DFT results

We ran PET-MAD-S 1.6 (machine-learned potential) on ScAuS2 (P3m1) and found that its ΔHf is -1.28 eV atom⁻¹. We ran HSE06 hybrid DFT on Y6Hg2AlIn3 (I4mm) and found that its ΔHf is -0.59 eV atom⁻¹. We ran DFT-LDA on ZnSrO2 (Pnma) (remark: doubtful: it includes the strain energy of another functional's geometry) and found that its ΔHf is -2.44 eV atom⁻¹. We ran HSE06+D3(BJ) on SnTaZrSe6 (P3m1) and found that its elastic stiffness coefficient c33 is 61.08 GPa, its elastic stiffness coefficient c44 is 19.05 GPa and its νH is 0.223. When ZrSSe (P21/m) ((100)-plane biaxial strain: -0.75%) is calculated with DD-r2SCANH, the calculated energy gap is 1.35 eV. Measurements on unstrained ZrSSe (alloy, P-3m1) find a band gap of 1.32 eV (optical absorption). We ran MACE-MPA-0 (machine-learned potential) on In3B2P2As3 (R3m) and found that its bulk modulus B0 is 68 GPa. When Ba4SbBiO (I4mm) is calculated with HSE06 hybrid DFT (remark: without LO-TO splitting), the top zone-centre optical mode is 238 1/cm. When Al2Au3 (I4/mmm) is calculated with DFT-LDA (remark: doubtful: it includes the strain energy of another functional's geometry), the ΔHf is -0.36 eV atom⁻¹. When PbZrO4 (I41md) is calculated with MS1, the harmonic mean of the directional hole effective masses is 1.968 m₀. We ran SCAN on Hf3MoRu2 (P4/mmm) (remark: doubtful) and found that its electronic density of states near the Fermi level (within about 0.2 eV) is 0.615 states/eV per atom. When AgNaC2 (P4/mmm) is calculated with PBEsol on HSE06 bands + spin-orbit coupling, the orientation-averaged electron mobility at 300 K is 80.80 cm² V⁻¹ s⁻¹, the 300 K electron mobility parallel to the basal plane is 72.65 cm² V⁻¹ s⁻¹, the 300 K electron mobility along the crystallographic c-axis is 97.10 cm² V⁻¹ s⁻¹, the hole mobility μh at 300 K (averaged over directions) is 23.61 cm² V⁻¹ s⁻¹, the μh in the basal plane at 300 K is 25.69 cm² V⁻¹ s⁻¹ and the mobility of holes in the c direction at 300 K is 19.45 cm² V⁻¹ s⁻¹. We ran HSE06 hybrid DFT on InMg3Ge8 (R-3m) and found that its electronic density of states near the Fermi level (within about 0.4 eV) is 0.213 states/eV per atom. When MgInBr2Cl (P4/mmm) (+3% uniaxial strain along [110], other dimensions held) is calculated with LAK, the energy relative to the unstrained structure is 3.651 meV/atom and the uniaxial stress (+ tensile, − compressive) is 1.450 GPa. We ran r2SCAN meta-GGA on Ge2Zn3O5 (Cm) (remark: doubtful: two programs disagree under PBEsol) and found that its volume is 13.5 A^3/atom. When TaAgCl6 (R-3) (at 1.5 GPa) is calculated with LAK, the volume is 24.1 A^3/atom. When half-Heusler SnPtZr is calculated with DFT-LDA, the ΔHf is -1.08 eV atom⁻¹. When PtTa (Cmcm) is calculated with EAM (force field), the relative energy E_rel (reference: P4/mmm structure) is -68.85 meV/atom. When ordered Mg0.5Cd0.25Zn0.25Se0.5S0.5 (Amm2) is calculated with MACE-MPA-0 (machine-learned potential), the ΔHf is -0.99 eV atom⁻¹. When Nb2TiC2 (Immm) is calculated with r2SCAN meta-GGA (remark: without LO-TO splitting), the top zone-centre optical mode is 641 1/cm. When Cu2RhPt (Fm-3m) is calculated with DFT (PBEsol) (remark: without LO-TO splitting), the top zone-centre optical mode is 238 1/cm. We ran vdW-DF3-opt2 on AuCa2O2Br (R-3m) and found that its lowest Γ-point phonon frequency excluding acoustic modes (imaginary reported as negative) is 72.07 1/cm. We ran PET-OMat-S (machine-learned potential) on Au2AgPd2Sn (P-4m2) and found that its volume is 20.7 A^3/atom. When MoRh5 (P-62m) is calculated with PET-OMAD-S (machine-learned potential), the Hill-averaged shear modulus GH is 133.8 GPa, the Hill-averaged Young's modulus is 349.5 GPa, the elastic stiffness coefficient c11 is 481.6 GPa, the elastic stiffness coefficient c12 is 200.0 GPa, the elastic stiffness coefficient c13 is 207.8 GPa and the elastic stiffness coefficient c33 is 505.0 GPa. When RuCoAl (Cmcm) is calculated with HSE06 hybrid DFT, the magnetic moment per atom is 0.95 μB/atom.